Crystal  Symmetry  Case  Theory  V/N [Å³ per atom]  experiment
zinc-blende ZnSe  -  (110)-plane biaxial strain: +3%  WC  23.2  unstrained ZnSe (F-43m): volume 22.55 Å³/atom (diffraction)
tetragonal GaAl₂N₃  I4/mmm, #139  -  PET-MAD-S 1.6 (machine-learned potential)  8.6  -